In the lab, Rh2MnO4 (Fd-3m) shows a = 8.613 Å (powder, diffraction). PBEsol predicts that Rh2MnO4 [Fd-3m] has a cell parameter a of 8.540 Å. PBE predicts that NbV2Si6 [C222] has a D(E) averaged from about 0.2 eV below to about 0.2 eV above E_F of 0.518 states/eV per atom. PBEsol predicts that CoMnTaSc [P4mm] has a θ_D from the mean sound velocity of 381.2 K. PBEsol predicts that Zn3S2Se [Imm2] has a V/N of 20.2 Å^3/atom. PBE+D3(BJ) predicts that a sheet of TaWS4 [Cm] (2 layers) has a D(E) averaged from about 0.2 eV below to about 0.2 eV above E_F of 0.442 states/eV per atom. PBE predicts that the (010) surface of AlGa4As5 [Cm] (4.1 Å film) has a γ_surf of 0.47 J/m². WC gives TaVP2O10 [Cm] a calculated E_g of 1.67 eV. r2SCAN gives the (001) surface of MoW2Si6 [C222] (6.6 Å film) an electron work function of 4.25 eV. PBE gives In substituting for Si (site 1 of 4) in GeSi2N4 [Pm] (1 in 8) (remark: doubtful: the moment doesn't fit the electron count, so bands are partly filled on this k-mesh) a M_tot per cell of 0.875 μ_B and a largest atomic spin magnetic moment of 0.183 μ_B. PBE gives a thin (001)-oriented layer of Bi2Fe2CuAu (about 8 Å thick, with P for the outermost Bi) a net spin moment of 1.13 μB/atom. PET-OMat-S (machine-learned potential) gives Zn6PrLaSi4 [P6/mmm] a C44 of 23.61 GPa and a max. Γ phonon freq. (computed cell) of 307.6 cm^-1. r2SCAN gives Au2BrCl [I41md] a harmonic mean of the directional hole effective masses of 0.530 mₑ, an arithmetic mean of the Voigt and Reuss shear moduli of 2.20 GPa, an E_VRH of 6.31 GPa, a max. Γ phonon freq. (computed cell) of 304.3 cm^-1, a Poisson's ratio (Voigt–Reuss–Hill average) of 0.435 and a v_L (polycrystal) of 1.575 km s⁻¹.